anyuiite (AuPb2): calculated and measured properties

Volume
- calculated, r²SCAN: 26.2 Å³/atom
- calculated, MACE-MPA-0 (machine-learned potential): 26.91 Å³/atom
- calculated, SevenNet-l3i5 (machine-learned potential): 27.01 Å³/atom
- calculated, LDA: 24.56 Å³/atom
- calculated, PET-MAD-S 1.6 (machine-learned potential): 26.46 Å³/atom
- calculated, PBE: 26.91 Å³/atom
- calculated, PBE+D3(BJ): 25.6 Å³/atom
- calculated, SCAN: 25.61 Å³/atom
- calculated, PET-OMAD-S (machine-learned potential): 25.34 Å³/atom
- calculated, RPBE: 27.84 Å³/atom
- calculated, AM05: 25.67 Å³/atom
- calculated, PBEsol: 25.4 Å³/atom
- lab: 25.13 Å³/atom (diffraction)

Band gap
- calculated, WC: 0.00 eV
- calculated, LDA: 0.00 eV
- calculated, SCAN: 0.00 eV
- calculated, PBE+D3(BJ): 0.00 eV
- calculated, optB86b-vdW: 0.00 eV
- calculated, TPSS: 0.00 eV
- calculated, RPBE: 0.00 eV
- calculated, AM05: 0.00 eV
- calculated, r²SCAN: 0.00 eV
- calculated, PBE: 0.00 eV
- calculated, PBEsol: 0.00 eV
- lab: 0 eV (a metal, no gap)

Melting point
- calculated, PBEsol: 596.6 K
- lab: 254 °C, or 527 K (incongruent (peritectic))